Comparing methods with experiment: volume

### Ca10Pt7Ge3 (P63/mcm)
| source | value | notes |
|---|---|---|
| r²SCAN | 23.35 Å³/atom | calculated |
| experiment | 23.32 Å³/atom | 293 K, diffraction |

### ThTe2I2 (C2/m)
| source | value | notes |
|---|---|---|
| PET-MAD-S 1.6+D3(BJ) (machine-learned potential) | 41.34 Å³/atom | calculated |
| r2SCAN+D3(BJ) | 40.43 Å³/atom | calculated |
| rVV10 | 40.32 Å³/atom | calculated |
| experiment | 39.44 Å³/atom | diffraction |

### RhSe (P63/mmc)
| source | value | notes |
|---|---|---|
| r²SCAN | 16.94 Å³/atom | calculated |
| experiment | 15.95 Å³/atom | diffraction |

### C5FeO5 (C2/c)
| source | value | notes |
|---|---|---|
| PET-OMAD-S+D3(BJ) (machine-learned potential) | 15.43 Å³/atom | calculated |
| rev-vdW-DF2 | 15.14 Å³/atom | calculated |
| DFT-LDA | 13.81 Å³/atom | calculated |
| experiment | 16.01 Å³/atom | diffraction |

### La4Mg5Ge6 (Cmc21)
| source | value | notes |
|---|---|---|
| r²SCAN | 24.68 Å³/atom | calculated |
| experiment | 24.43 Å³/atom | 296 K, diffraction |

### Ca2Nb2O7 (Fd-3m)
| source | value | notes |
|---|---|---|
| r²SCAN | 12.91 Å³/atom | calculated |
| HSE | 12.83 Å³/atom | calculated |
| GGA-PBEsol | 12.8 Å³/atom | calculated |
| experiment | 12.56 Å³/atom | diffraction |

### Np(P2S6)2 (I41/a)
| source | value | notes |
|---|---|---|
| r²SCAN | 25.14 Å³/atom | calculated |
| experiment | 23.77 Å³/atom | 100 K, diffraction |

### hexagonal InGaO3 (P63/mmc)
| source | value | notes |
|---|---|---|
| DFT-LDA | 11.27 Å³/atom | calculated |
| GGA-PBE | 12.12 Å³/atom | calculated |
| r²SCAN | 11.5 Å³/atom | calculated |
| experiment | 11.42 Å³/atom | diffraction |